Calculated properties

- CeRuSn [C2/m]: DFT-r2SCAN net spin moment 0.00 μB per atom; vs lab value: saturation moment per atom = 0.2367 μB (monoclinic CeCoAl-type 3c superstructure, single crystal, along c, 1.8 K, vibrating sample magnetometry)
- Hf3InN [Cmcm], dilute Mn solute: DFT-r2SCAN solution energy of Mn 0.00 eV, E_sol(Mn) at the solubility limit 0.23 eV, lattice volume change per dissolved manganese atom -4.8 Å3
- Ag6HgIn [Amm2], (104) slab: DFT-r2SCAN surface energy per unit area 0.82 J/m²
- K3O12Ta4 [Im-3m]: DFT-r2SCAN formation energy from the elements -2.82 eV atom⁻¹
- BiCaLaO6Sr [Pc]: r²SCAN+rVV10 net spin moment 0.00 μB per atom
- As3Co3NiS5 [R3]: DFT-r2SCAN net spin moment 0.17 μB per atom
- B6Ta3Ti2 [Amm2]: DFT-r2SCAN formation energy from the elements -0.96 eV atom⁻¹
- Ga3Sc5 [I4/mcm], (100) slab: r²SCAN+rVV10 work function φ 3.47 eV
- Ni16ZrTi7O32 [P-43m]: DFT-HSE06 volume per atom 10.4 Å³ per atom
- Zr27Ti26GeC54 [P-1]: DFT-r2SCAN net spin moment 0.00 μB per atom
- TmAgTe2 [P3m1]: DFT-HSE06 (remark: 4f levels left out) theoretical lowest direct bandgap 2.53 eV, theoretical band-gap energy (incl. SOC) 1.46 eV
- CuNSc3 [Imma], (100) slab: DFT-r2SCAN work function φ 2.81 eV
- CsGe4Pt4 [I4/m], (310) slab: DFT-r2SCAN work function φ 3.63 eV
- matlockite-type BaBrF: r²SCAN+rVV10 net spin moment 0.00 μB per atom
- Bi3Pt2Sb [P21]: HSE06 with spin-orbit coupling HSE06 band gap reduction due to spin-orbit coupling 0.00 eV
- YTi2Ir2 [I4/mmm], (102) surface: DFT-r2SCAN surface energy per unit area 1.89 J/m²
- rock-salt SeTb: r²SCAN+rVV10 D_calc 8.32 g/cm³, decomposition energy (negative if stable) -38 meV per atom, DOS at the Fermi level 0.47 per eV per atom
- B2HoRh3 [P6/mmm], (10-10) slab, slab: large: DFT-r2SCAN E_ads(S) from r2SCAN -2.964 eV
- Al6Ge5 [R-3c]: the study of doping limits (r²SCAN, against HSE06's band edges) upper limit of the Fermi level under n-type doping, measured down from the CBM 0.10 eV, Fermi-level limit for hole doping, measured upward from the top of the valence band -0.27 eV
- Ga2MgN4Sn [I-42m]: QSGW QSGW direct band gap 3.42 eV
- Ta2Ga [I4/mcm], (310) surface: DFT-r2SCAN surface energy per unit area 2.71 J/m²
- O9Ti3Y2 [Pnma]: TASK theoretical TASK band gap indirectness (E_dir − Eg) 0.05 eV
- chalcopyrite CdP2Sn [I-42d]: HSE06 with spin-orbit coupling theoretical energy gap 1.14 eV; vs lab value: band gap = 1.17 eV
- Ga2Ta3 [P4/mbm]: DFT-r2SCAN shear modulus 120 GPa, tensile modulus 301 GPa